With MACE-MPA-0 (machine-learned potential), we obtain for PdCu2Ga [P4/mmm] a formation energy from the elements of -0.30 eV atom⁻¹.
With GGA-PBEsol, we obtain for LiPtGa [P63/mmc] a lowest zone-centre optic mode frequency (negative when imaginary) of -63.48 cm^-1.
With MACE-MPA-0 (machine-learned potential), we obtain for Zr2AlN3 [Immm] an average volume per atom of 11.1 A^3/atom.
Calculations on CsAlSi [P63/mmc] with r²SCAN yield a mass per unit volume of 3.179 g/cm3, a mean nearest-neighbour distance of 2.965 angstrom, a lattice constant a of 4.257 angstrom, a lattice parameter c of 12.51 angstrom and a ⟨d_NN⟩ (Cs site, 12-fold coordination) of 3.979 angstrom.
Calculations on KLuO2 [P63/mmc] (under +2.25% shear between [1-100] and [11-20]) with r²SCAN yield a calculated lowest direct band-gap energy E_dir of 4.230 eV.
With r²SCAN, we obtain for Nb3Ru [Fm-3m] a lattice constant a of 6.429 angstrom, a mass per unit volume of 9.492 g/cm3 and a mean nearest-neighbour distance of 2.784 angstrom.
Calculations on LiYNiSi [F-43m] with AM05 (remark: without LO-TO splitting) yield a highest phonon wavenumber at q = 0 (without LO–TO splitting) of 413 cm^-1.
Calculations on InBiTe2 [R3m] with r²SCAN yield a lattice constant a of 4.459 angstrom, a lattice parameter c of 24.78 angstrom, a mass per unit volume of 6.760 g/cm3 and a mean nearest-neighbour distance of 3.163 angstrom.
With GGA-PBEsol, we obtain for MgZn5Te6 [P-31m] a transverse elastic wave velocity in the polycrystal of 1.261 km s⁻¹ and a Debye temperature from elastic constants of 148.9 K.
With PET-OMat-S (machine-learned potential), we obtain for InB4AsSb4 [R3m] a C11 of 150.8 GPa, a C12 of 43.73 GPa, a C13 of 17.54 GPa, a C33 of 45.36 GPa and a C44 of -10.56 GPa.
Calculations on Mg6La4CdAg [Fmm2] with GGA-PBEsol yield a calculated band gap E_g of 0.00 eV.
Calculations on D022 NbNi3 with HSE06 yield a calculated band gap E_g of 0.00 eV.
With PBEsol+DMFT, we obtain for CoBa2I6 [C2/m] a maximum long-time d-shell magnetic moment in the paramagnetic phase of 2.967 μB and a largest unscreened (instantaneous) d-shell local moment of 2.977 μB.
With PET-OMat-S (machine-learned potential), we obtain for beta-bismuth tetratitanate (-2% (001) biaxial strain) a lowest zone-centre optic mode frequency (negative when imaginary) of 24.21 cm^-1.
Calculations on LaAuZn2 [R3m] with HSE12s yield a density of electronic states g(E) within roughly 0.2 eV on either side of the Fermi level of 0.789 states/eV per atom and a Fermi velocity averaged over the Fermi surface of 4.346 10⁵ m/s.
With r²SCAN, we obtain for RbK3Na2Sb2 [P3m1] a m_e* of 0.16 m₀.
With LDA, we obtain for LiAgSe [F-43m] (in the LiAgTe lattice) a lowest zone-centre optic mode frequency (negative when imaginary) of 77.38 cm^-1.
With GGA-PBEsol, we obtain for rock-salt TaC [Fm-3m] (+3% uniaxial strain along [110]) a density of electronic states g(E) within roughly 0.2 eV on either side of the Fermi level of 0.315 states/eV per atom, a Fermi velocity averaged over the Fermi surface of 9.376 10⁵ m/s, an orientationally averaged unscreened plasma frequency of 8.195 eV, a ρ × λ (directional average) of 7.042 10⁻¹⁶ Ω m² and a stress along the uniaxial loading direction (positive for tension) of 13.69 GPa. In experiments on unstrained TaC (Fm-3m), the plasma energy is 7.9 eV (fit to optical phase data).
Calculations on ordered In0.2Al0.8N [I-4] with LDA yield a formation energy from the elements of -1.40 eV atom⁻¹.
With HISS, we obtain for BeCd2Zn2Te5 [R3m] a calculated band gap E_g of 2.23 eV.
With HSE06+D3, we obtain for Tl4H4Te3Se [P1] an avg. distance from Te to its 9 NNs of 3.417 angstrom.
Calculations on ScInGaAl [Pmmm] with revTPSS yield a density of electronic states g(E) within roughly 0.2 eV on either side of the Fermi level of 0.433 states/eV per atom.
With DD-r2SCANH, we obtain for GaB2N2P [I-4m2] (-1% (110) biaxial strain) a calculated band gap E_g of 1.95 eV.
With HSE06, we obtain for yavapaiite-type BaGeP2O8 an average volume per atom of 13.2 A^3/atom. As measured, BaGeP2O8 (C2/m) has a volume of 12.95 Å³/atom (293 K, diffraction).